HSE06@PBE gives the (001) surface of AlTaO4 (C2/m) (12.3 Å film) an ionization energy of 8.12 eV.
PBE+D3(BJ) gives the (11-20) face of cadmium silicon arsenide (CdSiAs2) (R3m) (6.1-Å-thick slab) a theoretical band gap of 0.00 eV. When bulk CdSiAs2 (I-42d) is measured, the band gap is 1.55 eV.